Simulation summary

| Crystal | Space group | Case | Functional | Remark | Result | expt. |
|---|---|---|---|---|---|---|
| tetragonal TaW$_{2}$Ga | P4/mmm | - | DFT (r2SCAN) | - | formation energy from the elements 0.08 eV atom⁻¹ | - |
| tetragonal W$_{4}$C$_{3}$ | I4/mmm | - | MACE-MPA-0 (machine-learned potential) | without LO-TO splitting | ω$_{max}$(Γ) 616 cm-1 | - |
| cubic Pt$_{4}$Si$_{3}$Ge$_{5}$ | P$\bar{4}$3m | - | DFT (r2SCAN) | - | crystallographic density D$_{x}$ 9.801 g/cm³; nearest-neighbor distance averaged over all atoms 2.547 Å; a 5.925 Å; average distance from Si to its 4 nearest neighbors 2.547 Å; average distance from Ge to its 4 nearest neighbors 2.577 Å | - |
| ilmenite NiTiO$_{3}$ | R$\bar{3}$ | -0.5% uniaxial strain along [0001] | hybrid DFT (HSE06) | not the ground state | average transverse strain 0.113 % | - |
| hexagonal TaCuNi | P6$_{3}$/mmc | - | DFT (r2SCAN) | - | volume per atom 13.3 A^3/atom | - |
| orthorhombic SrHfO$_{3}$ | Cmcm | +3% biaxial strain in the (001) plane | HSE06+BSE | - | E$_{b}$ (lowest direct exciton) 0.467 eV; n at 589 nm including e–h interaction 2.102 | - |
| RhAsS | P213 | - | DFT-LDA | - | theoretical bandgap 1.26 eV | RhAsS (phase not stated): band gap 1.2 eV |
| tetragonal K$_{2}$HfBrI$_{5}$ | I4mm | - | DFT (PBEsol) | doubtful | electron effective mass m* 0.85 mₑ | - |
| SrMg2Sb2O8 | R-3 | - | hybrid DFT (HSE06) | - | electron effective mass m* 0.39 mₑ | - |
| tetragonal ScYN$_{2}$ | P4mm | - | PET-OMat-S (machine-learned potential) | - | formation energy from the elements -1.82 eV atom⁻¹ | - |
| tetragonal NaAlSe$_{2}$ | I$\bar{4}$2d | - | DFT (PBEsol) | - | theoretical bandgap 2.53 eV | - |
| Nb4N5 | I4/m | -0.75% uniaxial strain along [100] | DFT (r2SCAN) | - | volume per atom 11.2 A^3/atom | unstrained Nb4N5 (I4/m): volume 11.28 Å³/atom (diffraction) |
| rhombohedral Sr$_{2}$LiO$_{2}$Br | R$\bar{3}$m | - | hybrid DFT (HSE06) | - | theoretical lowest direct band-gap energy E$_{dir}$ 4.705 eV | - |
| tetragonal Sn$_{3}$GeO$_{8}$ | P$\bar{4}$m2 | at 10 GPa | DFT (r2SCAN) | - | a 3.878 Å; cell length c 9.702 Å; crystallographic density D$_{x}$ 6.337 g/cm³; nearest-neighbor distance averaged over all atoms 1.949 Å; minimum distance from O to its nearest neighbors 1.832 Å; longest O–X distance (X = first-shell neighbor) 2.074 Å | - |
| tetragonal WRuNi$_{2}$ | I4/mmm | - | DFT (r2SCAN) | - | near-Fermi-level density of states (DOS, window half-width ≈ 0.2 eV) 1.063 states/eV per atom; average Fermi velocity 2.502 10⁵ m/s; Drude ħω_p (rms average over x, y and z) 4.198 eV; intraband plasma frequency ω$_{p}$ (E ∥ ab) 4.182 eV; Drude plasma energy ħω_p along the c axis 4.229 eV; ρ × λ (directional average) 9.412 10⁻¹⁶ Ω m² | - |
| cubic Mg$_{3}$Ca | Fm$\bar{3}$m | on the lattice of Mg3La | DFT (PBEsol) | - | resistivity ρ at 300 K 13.6 μΩ cm | - |
| InGaNAs | Pm | - | DFT (r2SCAN) | - | ⟨d$_{NN}$⟩ (N site, 4-fold coordination) 2.184 Å | - |
| trigonal Ge$_{3}$Si$_{2}$C | P3m1 | +1% biaxial strain in the (10-10) plane, other dimensions held | DFT (r2SCAN) | - | theoretical bandgap 0.00 eV | - |
| orthorhombic Ag$_{2}$ZnSiS$_{2}$Se$_{2}$ | Fmm2 | on the lattice of Ag2CdSiS2Se2 | DFT (PBEsol) | without LO-TO splitting | ω$_{max}$(Γ) 424 cm-1 | - |
| orthorhombic TaPd$_{2}$ | Immm | - | PET-OMat-S (machine-learned potential) | - | lowest zone-center optical phonon frequency (negative if imaginary) 116.6 cm-1 | - |
| tetragonal Sr$_{2}$AuSb | P4/mmm | - | PET-OMat-S (machine-learned potential) | without LO-TO splitting | ω$_{max}$(Γ) 136 cm-1 | - |
| orthorhombic PbCdO$_{2}$ | Pnma | at 8 GPa | DD-r²SCANH | - | theoretical lowest direct band-gap energy E$_{dir}$ 2.571 eV | - |
| CsNa2F3 | Immm | - | AM05 | - | volume per atom 17.9 A^3/atom | - |
| M-YTaO$_{4}$ | - | - | PET-OMAD-S (machine-learned potential) | - | B$_{0}$ 159 GPa | - |
| tetragonal Nb$_{3}$Ru$_{4}$Cu | I4/mmm | -2.4% biaxial strain in the (001) plane | DFT (PBEsol) | without LO-TO splitting | ω$_{max}$(Γ) 272 cm-1 | - |
| Ba2ZnPb | Fm-3m | - | DFT (PBEsol) | - | lowest zone-center optical phonon frequency (negative if imaginary) 55.01 cm-1 | - |
| HgCd4STe4 | R3m | +1.6% biaxial strain in the (0001) plane | DFT (r2SCAN) | - | E$_{strain}$ 3.895 meV atom⁻¹; avg. in-plane stress (+ = tension) 1.154 GPa | - |
| ZrGeS3Se | Cmc21 | - | DFT-LDA | - | electron effective mass m* 0.49 mₑ | - |
| cubic HfAuAl | F$\bar{4}$3m | - | PET-OMat-S (machine-learned potential) | without LO-TO splitting | ω$_{max}$(Γ) 246 cm-1 | - |
| trigonal Be$_{4}$CdZn$_{3}$S$_{8}$ | P3m1 | - | DFT (r2SCAN) | - | volume per atom 17.6 A^3/atom | - |
| CuAu-ordered GaAlN$_{2}$ | - | - | DFT (r2SCAN) | - | crystallographic density D$_{x}$ 4.745 g/cm³; nearest-neighbor distance averaged over all atoms 1.906 Å; a 3.140 Å; cell length c 4.425 Å; shortest Ga–X distance (X any atom) 1.951 Å | - |
| hexagonal Fe$_{3}$Pb | P6$_{3}$/mmc | - | MACE-MPA-0 (machine-learned potential) | - | formation energy from the elements 0.32 eV atom⁻¹ | - |